Simulation summary

When the (0001) face of InPd$_{2}$Sr (#194) is calculated with DFT (r2SCAN), the surface formation energy is 0.8 J/m².
We ran DFT (r2SCAN) on the (001) face of V$_{3}$B$_{4}$ (#71) and found that its surface formation energy is 3.8 J/m².
When TiNiSb (F-43m) is calculated with DFT (r2SCAN), the shear elastic modulus is 66 GPa and the Young's modulus (Y) is 169 GPa.
We ran hybrid DFT (HSE06) on Bi24V2O41 (P222) and found that its net spin moment is 0.0 μB per atom.
We ran the RPA on the spins' coupling (on r2SCAN+U's orbitals) on CdCuF$_{4}$ (#140) (remark: too small to rank the orders) and found that its RPA ferromagnetic stabilization energy is 1 meV per magnetic atom.
We ran DFT (r2SCAN) on sodium calcium sulfate (#15) and found that its ΔE$_{f}$ is -2.2 eV/atom.
When yttrium indium oxide (#194) is calculated with r2SCAN+rVV10, the ΔE$_{f}$ is -2.9 eV/atom.
We ran DFT (r2SCAN) on RhPdO$_{2}$ (#166) and found that its crystal density is 8.33 g/cm3, its formation energy ΔE$_{cp}$ relative to the most competing phases is -19 meV/atom, its cohesive energy of the solid is 4.54 eV/atom and its density of states at the Fermi level is 0.15 per eV per atom.
In the lab, NbS3 (P-1) shows a band gap of 1.0 eV (photoconduction edge). We ran G0W0 with spin-orbit coupling on NbS3-I (P-1) and found that its calculated band gap E$_{g}$ is 1.1 eV.
We ran r2SCAN+rVV10 on Cu$_{3}$SbTe$_{4}$ (#121) and found that its V/N is 27 Å³/atom.
When lithium calcium silicate (#121) is calculated with DFT (r2SCAN), the bulk modulus B$_{0}$ is 103 GPa.
When AgZnInTe3 (Cm) is calculated with r2SCAN+rVV10, the shear elastic modulus is 16 GPa and the Young's modulus (Y) is 44 GPa.